## 2H-WSe₂, [112̄0], [0001] shear strain component = +5.4%
HSE06+D3(BJ) results
theoretical Eg^dir: 1.938 eV
expt.: unstrained WSe2 (P63/mmc): smallest direct gap = 1.62 eV (300 K, piezoreflectance)

## ordered Hf₀.₅Zr₀.₅O₂ (P4̄m2, tetragonal), [001], [110] shear strain component = +4.5%
r2SCAN results
theoretical Eg^dir: 4.940 eV